| crystal | space group | method | calculated band gap [eV] | lab value |
|---|---|---|---|---|
| monoclinic AcZnSbO5 | C2/c | HSE06 | 4.02 | - |
| monoclinic potassium iron sulfide KFeS2 | C2/c | HSE06 | 2.47 | band gap 0.35 eV |
| claudetite (As2O3) | - | HSE06 | 5.02 | band gap 4.0 eV (monoclinic) |
| cubic Am2Ge2O7 | Fd-3m | HSE06 | 2.07 | - |
| rhombohedral Ba2SrTeO6 | R-3 | GW (G0W0 from r2SCAN) | 6.04 | - |
| SrSnSb2 | I4/mcm | HSE06 | 0.00 | - |
| monoclinic barium vanadium sulfide BaVS3 | Cc | HSE06 | 2.10 | - |
| K2Li4AsP | Pmm2 | HSE06 | 1.50 | - |
| Sr2CaWO6 | Pmmn | r2SCAN | 3.31 | Sr2CaWO6 (P21/c): optical gap 3.6 eV (at room temperature, from the onset of optical absorption) |
| Tl2GeS3 | P-1 | HSE06 | 2.19 | band gap 2.3 eV |
| monoclinic sodium beryllium fluoride Na2Be2F7 | C2/m | HSE06 | 2.87 | - |
| monoclinic CuGeO3 | C2/m | HSE06 | 3.94 | CuGeO3 (Pmma): optical gap 3.5 eV (roughly, at an unstated temperature, from the absorption edge) |
| Ba2OsN4 | P21/m | HSE06 | 3.11 | - |
| cubic RaSrBiFeO6 | F-43m | HSE06 | 1.15 | - |
| AgSbSiO5 | Pnna | HSE06 | 3.61 | - |
| orthorhombic lithium barium uranium telluride LiBaUTe3 | Cmcm | r2SCAN+rVV10 | 0.00 | - |
| ScHf4N5 | I4/m | HSE06 | 0.00 | - |
| Ac(SO4)F | C2/m | r2SCAN | 6.42 | - |
| BaNb2N4 | Cc | HSE06 | 3.17 | - |
| hexagonal lanthanum bismuth arsenide La2BiAs | P6_3/mmc | HSE06 | 0.00 | - |
| tetragonal Rh-Cu-Au compound RhCu4Au3 | I4/mmm | HSE06 | 0.00 | - |
| cubic Ra2CmRuO6 | Fm-3m | HSE06 | 1.59 | - |
| orthorhombic BeC4O4·4H2O | Cmcm | HSE06 | 4.61 | - |
| hexagonal barium manganese nitride Ba3MnN3 | P6_3/m | HSE06 | 0.00 | - |